Computed values

Task: estimate the a fit to the RPA's screening (on r2SCAN's bands) result for Rb$_2$PoI$_6$ in I4/m, tetragonal.
Answer: inverse screening length 1.10 Å⁻¹

Q: What does DFT-r2SCAN give for TaP in P$\bar{6}$m2, hexagonal?
A: The bulk modulus B is 211 GPa.
Experimentally, TaP (I41md) has a bulk modulus of 225 GPa (synchrotron XRD in a diamond anvil cell).

Q: What does DFT-r2SCAN give for LiLu$_2$Pt$_3$ in P6$_3$/mmc, hexagonal?
A: The magnetization M is 0.00 μB per atom.

Q: What does DFT-PBE give for Y$_2$WO$_6$ in P$\bar{4}$2$_1$m, tetragonal?
A: The mean atomic volume is 13.5 A^3/atom.
In the lab, Y2WO6 (P212121) shows a volume of 12.98 Å³/atom (diffraction).

Q: What does a learned potential, which relaxed it where DFT didn't give for K$_3$RhO$_3$ in Cmcm, orthorhombic?
A: The MLIP-relaxed volume is 19.13 A^3/atom, the formation energy (MLIP relaxation, no DFT) is -1.251 eV atom⁻¹ and the energy relative to competing phases after MLIP-only relaxation is 1 meV per atom.

Q: What does DFT-r2SCAN give for LiBH$_4$ in I$\bar{4}$, tetragonal?
A: The mean atomic volume is 8.4 A^3/atom.

Q: What does DFT-PBEsol give for LaCeBi in I4/mmm?
A: The log10 of the Kondo temperature T$_K$ in K is 2.7, the P(4f⁰) for Ce (Kondo model) is 12 % and the mean hybridisation ⟨Δ_4f⟩ from −3 to 0 eV relative to E$_F$ is 76 meV.

Q: What does AFQMC on cohesion (with the RPA's size correction) give for ZnBe$_5$N$_4$ in P3m1, trigonal?
A: The cohesive energy from auxiliary-field quantum Monte Carlo is 4.82 eV atom⁻¹ and the correlation fraction of the cohesive energy (E$_{coh}$^corr/E$_{coh}$) is 34 %.